Crystal & Space group & Case & Method & Result & observed \\
\hline
α-ZrNCl & - & - & r2SCAN meta-GGA & electronic contribution to the dielectric constant 4.91 & ZrNCl (R-3m): electronic permittivity = 5 (in the basal plane, optical reflectivity) \\
trigonal InGeTe3 & P-31m, #162 & - & r²SCAN+rVV10 & D_calc 5.94 g cm⁻³; energy relative to the most stable decomposition products -27 meV/atom; cohesive energy Ec 3.11 eV atom⁻¹ & - \\
cubic Tl3TaSe4 & I-43m, #217 & temperature: 600, doping: 21 & a relaxation time of 10 fs in r²SCAN with spin-orbit coupling & power factor S²σ at optimal electron doping at 600 K for a relaxation time of 10 fs 31.7 μW/(cm K²); peak thermoelectric power factor (PF) for holes at 600 K with a constant relaxation time of 10 fs 51.3 μW/(cm K²) & - \\
C15 HfZn2 & Fd-3m & - & r2SCAN meta-GGA & D_calc 10.62 g cm⁻³; energy relative to the most stable decomposition products -45 meV/atom; cohesive energy Ec 3.39 eV atom⁻¹; density of states at the Fermi energy 0.45 per eV per atom & - \\